First-principles data

- NaCl-type mercuric oxide, initially I4/mmm: DFT (LDA) computed band-gap energy 0.0 eV; vs experiment: HgO (Pnma): band gap = 1.9 eV (powder)
- rhombohedral InGa6Sb5As2 in No. 160, biaxially strained by +3% in the (0001) plane: DFT-PBEsol cell volume per atom 29 Å³/atom
- cubic Mg2In6N in No. 225: DFT-PBEsol formation energy from the elements 0.2 eV per atom
- monoclinic In3Ga3PSb5 in No. 6, [001] axis strained uniaxially by +2.4%: DFT-r2SCAN total energy per atom referenced to zero strain 4.621 meV/atom, longitudinal stress in uniaxial tension (+) or compression (−) 2.088 GPa
- Hf6GaAs2 in P3: DFT-r2SCAN DOS within ~0.4 eV of E_F 0.353 states/eV per atom
- rhombohedral Sc2SbS in No. 166: DFT-r2SCAN B_0 83 GPa
- rhombohedral lithium bismuthate in No. 161: MACE-MPA-0 (machine-learned potential) elastic modulus C44 53.46 GPa, polycrystalline Poisson's ratio ν (Hill average) 0.241, longitudinal sound velocity v_l (polycrystalline) 4.513 km/s, polycrystalline shear wave velocity 2.636 km/s, Debye temperature derived from elastic moduli 379.1 K
- Mg2PtPd3 in Cmmm, +2.25% biaxial strain in the (001) plane, other dimensions held: DFT-HSE06 DOS within ~0.2 eV of E_F 0.285 states/eV per atom, total energy per atom referenced to zero strain 12.46 meV/atom, average of the two in-plane principal stresses (tension taken as positive) 5.444 GPa
- rhombohedral PbAs2S4 in No. 166: rev-vdW-DF2 CBM effective mass 0.21 m_0
- Ba2IrPdO6 in Fm-3m, on the lattice of Ba2IrNiO6: PBEsol+DMFT highest long-lived on-site d-electron moment in the paramagnetic (PM) phase 0.296 Bohr magnetons, instantaneous d-shell moment (maximum over sites) 1.177 Bohr magnetons, quasiparticle mass renormalization 1.063
- tetragonal Fe4Pt4Ni in No. 139: DFT-r2SCAN total magnetic moment per atom 1.6 μ_B/atom
- monoclinic cesium tetrafluoroarsenate(III) in No. 5: PET-MAD-S 1.6 (machine-learned potential) formation energy from the elements -2.6 eV per atom
- orthorhombic MgVO3 in No. 63, (010) in-plane biaxial strain of -3%, no out-of-plane cell relaxation: DFT-HSE06 computed band-gap energy 3.9 eV
- tetragonal Cs2K3AuO2Te in No. 115, at the lattice parameters of K3Rb2AuO2Te: r2SCAN+D3(BJ)-ATM CBM effective mass 1.14 m_0
- Pt in R-3m, -2% biaxial strain in the (0001) plane: DFT-PBEsol cell volume per atom 15 Å³/atom; vs experiment: unstrained Pt (Fm-3m): volume = 15.08 Å³/atom (diffraction)
- rhombohedral Ag3TaS3Te in No. 160: DFT-PBEsol crystal density 5.548 g/cm³, average nearest-neighbor distance ⟨d_NN⟩ 2.432 Å, lattice parameter a 8.747 Å, cell length c 9.869 Å, Ag-site bond length averaged over the 6 nearest neighbours 2.712 Å